According to SevenNet-0 (machine-learned potential), PtPdSi₂ (space group Pmc2₁) (biaxially strained by +3.6% in the (010) plane) has a mean atomic volume of 15.7 A^3/atom.
According to PBE, ScAlO3 (space group C2/m) has a mean atomic volume of 10.7 A^3/atom. Experiment gives ScAlO3 (Pnma) a volume of 9.30 Å³/atom (293 K, diffraction).
At the PBEsol level, ferroelectric orthorhombic HfO₂ (biaxially strained by +2.4% in the (001) plane) shows a cell parameter a of 5.330 Å, a lattice parameter b of 5.118 Å, a c lattice constant of 4.952 Å, a crystal density of 10.35 g/cm³, a mean distance to the closest neighbouring atom of 2.069 Å and a minimum distance from Hf to its nearest neighbors of 2.046 Å. As measured, unstrained HfO2 (phase not stated) has a density of 10.108 g/cm³ (X-ray diffraction).
At the PBE0@PBE level, GaAl₂N₃ (space group C222) shows a calculated energy gap of 5.22 eV. As measured, GaAl2N3 (alloy, P63mc) has a band gap of 4.87 eV (film, optical transmittance and reflectance).
At the PBEsol level, 14H-SiC (5 GPa) shows a cell parameter a of 3.057 Å, a c lattice constant of 34.98 Å, a crystal density of 3.293 g/cm³, a mean distance to the closest neighbouring atom of 1.872 Å, a minimum distance from C to its nearest neighbors of 1.871 Å and a first-shell C bond distance (max.) of 1.879 Å. Measurements on SiC (P3m1) at ambient pressure find a = 3.08, c = 35.277 Å (diffraction). Measurements on SiC (phase not stated) at ambient pressure find a density of 3160 kg/m³, or 3.16 g/cm³ (293 K, high purity).
According to LDA, Cu₅AuSn₂ (space group Amm2) (biaxially strained by -0.5% in the (010) plane) has a mean density of states in a window of roughly ±0.2 eV centred on EF of 0.248 states/eV per atom.
According to TPSS, WMoS₃O (space group Imm2) (remark: doubtful: the cells may differ in a second way, such as a distortion that only some of them made, so their differences needn't come from the stated change) has a mean density of states in a window of roughly ±0.4 eV centred on EF of 0.530 states/eV per atom.
According to PBE, FeAl (space group Pm-3m) (-2% biaxial strain in the (001) plane) has a mean atomic volume of 11.8 A^3/atom. When unstrained FeAl (Pm-3m) is measured, the volume is 12.32 Å³/atom (diffraction).
According to LDA, SiGe (space group P2₁/m) (biaxially strained by +2% in the (001) plane) (remark: without LO-TO splitting) has a highest Γ-point phonon frequency of 483 1/cm. Experimentally, Si0.5Ge0.5 (diamond-type random alloy, Fd-3m) has a highest zone-centre phonon of 490 cm⁻¹ (film, 300 K, Raman scattering).
At the HSE06@PBE level, BeHgZnTe₃ (space group Cm) shows a calculated energy gap of 1.71 eV.
At the SevenNet-0 (machine-learned potential) level, NaHF₂ (space group R-3m) shows an enthalpy of formation of -2.25 eV/atom. In the lab, NaHF2 (R-3m) shows a formation enthalpy of -2.385 eV/atom (298.15 K, evaluated thermochemical table).
At the GW (G₀W₀@PBE) level, rutile TiO2 (space group P42/mnm) shows a calculated energy gap of 3.20 eV. In experiments on TiO2 (P42/mnm), the band gap is 3.0 eV (rutile).
At the LDA level, a nanosheet of CdI₂ (+3% in-plane biaxial strain) shows an energy relative to the unstrained structure of 10.20 meV/atom and a mean in-plane stress (σxx + σyy)/2 (negative in compression) of 1.053 N/m.
According to Stillinger-Weber (force field), Zn5SSe2Te2 (space group Imm2) (-1.6% uniaxial strain along [100]) has an energy relative to the unstrained structure of 2.107 meV/atom and a σ_uniaxial (tensile > 0) of -1.724 GPa.
At the r2SCAN level, HfTiO4 (space group Pmmm) (+1.5% uniaxial strain along [010], other dimensions held) shows a directional harmonic mean hole mass ⟨1/mh*⟩⁻¹ of 2.252 m_e, an energy relative to the unstrained structure of 3.477 meV/atom and a σ_uniaxial (tensile > 0) of 6.774 GPa.
According to SCAN, AuAg4 (space group R-3m) (remark: doubtful: it includes the strain energy of another functional's geometry) has an enthalpy of formation of -0.03 eV/atom.
According to r2SCAN, VSnS4 (space group P2/m) (on the lattice of VSnSe4) has a mean density of states in a window of roughly ±0.4 eV centred on EF of 0.519 states/eV per atom and a largest local spin magnetic moment μ_spin of 1.195 Bohr magnetons.
At the PBE level, BC₂As (space group Pmm2) (biaxially strained by +2% in the (100) plane) shows a mean density of states in a window of roughly ±0.2 eV centred on EF of 0.025 states/eV per atom.
At the PBEsol level, Sc2In2AlN5 (space group C2/m) (+1.5% uniaxial strain along [010], other dimensions held) shows a calculated direct gap Eg,dir of 1.584 eV.
At the rigid-ion Morse (force field) level, MgZnO₂ (space group R3m) (biaxially strained by -1.2% in the (0001) plane) shows an energy relative to the unstrained structure of 2.546 meV/atom and an average of the two in-plane principal stresses (tension taken as positive) of -2.898 GPa.
According to PBE+D3(BJ), 1T-HfS2 (space group P-3m1) (remark: without LO-TO splitting) has a highest Γ-point phonon frequency of 333 1/cm. Experiment gives it a highest zone-centre phonon of 337.4 cm⁻¹ (1T, single crystal, 300 K, Raman scattering).
According to GFN1-xTB (tight binding), AlAs has an E − EWZ of -0.30 meV/atom.
According to PW91, Al₂NP (space group P3m1) (uniaxially strained by -1.2% along [1-100]) has a mean atomic volume of 15.4 A^3/atom.
According to PBEsol, Pb3ZrTi2O9 (space group Pm) (+2.25% biaxial strain in the (001) plane) has a mean atomic volume of 13.5 A^3/atom.